Formula & Space group & Functional & Remark & Result & experiment \\
\hline
L10 FePt & P4/mmm & r2SCAN+D4 & - & V/N 13.8 A^3/atom & volume 13.80 Å³/atom (diffraction) \\
Ni$_{2}$Si (dinickel silicide) & Pnma & LDA & - & unit-cell edge length a 4.872 Å; cell length b 3.664 Å; c-axis lattice parameter 6.940 Å & a = 5.009 Å (powder, X-ray diffraction, on the paper's own axes) \\
PrFe4P12 & Im-3 & HSE06 & 4f moments left out & total magnetic moment per atom 0.03 μB/atom & - \\
KCu4AsS4 & P21 & PBEsol & - & unit-cell edge length a 6.424 Å; cell length b 6.308 Å; c-axis lattice parameter 9.431 Å & - \\